Calculated properties

Co6 Mo1 Ta1 in P4/mmm, at a pressure of 7.5 GPa
functional: GGA-PBEsol
average DOS within approximately ±0.2 eV of the Fermi level: 0.901 states/eV per atom

ordered Sn0.5Si0.5O2 in Cmmm
functional: GGA-PBEsol
calculated VBM–CBM gap: 2.14 eV

Mo1 Se6 Te1 in Pmm2
functional: GGA-PBE
E_form: 0.17 eV atom⁻¹

Ni2CuSn in Fm-3m
functional: GGA-PBEsol
E_form: -0.18 eV atom⁻¹

MoCrO5S in Pm, -1.5% biaxial strain in the (001) plane
functional: r2SCAN+rVV10
mean atomic volume: 16.4 Å³/atom

Au1 Mn3 Zn4 in Cmmm
functional: GGA-PBEsol
average DOS within approximately ±0.2 eV of the Fermi level: 0.622 states/eV per atom
near-EF spin polarization: -50.21 %
maximum local spin moment: 2.976 μB

rhombohedral yttrium oxyfluoride in R-3m, relaxed from R-3m
functional: GW (G0W0 from PBE)
calculated VBM–CBM gap: 7.12 eV
experiment: band gap 7.2 eV (powder)

Fe3 Mn2 in Fmmm, -3.6% (001) biaxial strain
functional: GGA-PBEsol
mean atomic volume: 10.2 Å³/atom